First-principles data

| Formula | Symmetry | Case | Method | Remark | Result | observed |
|---|---|---|---|---|---|---|
| AuCu3 | P-6m2 | - | LAK | doubtful: it includes the strain energy of another functional's geometry | E_f 0.11 eV atom⁻¹ | AuCu3 (Pm-3m): formation enthalpy -29 kJ/mol (320 K) |
| WSe3 | P-421m, no. 113 | +1.6% (001) biaxial strain | PBE+D3(BJ) | - | energy difference ΔE with respect to the unstrained lattice 0.826 meV per atom; mean in-plane normal stress in the tension-positive convention 0.279 GPa | - |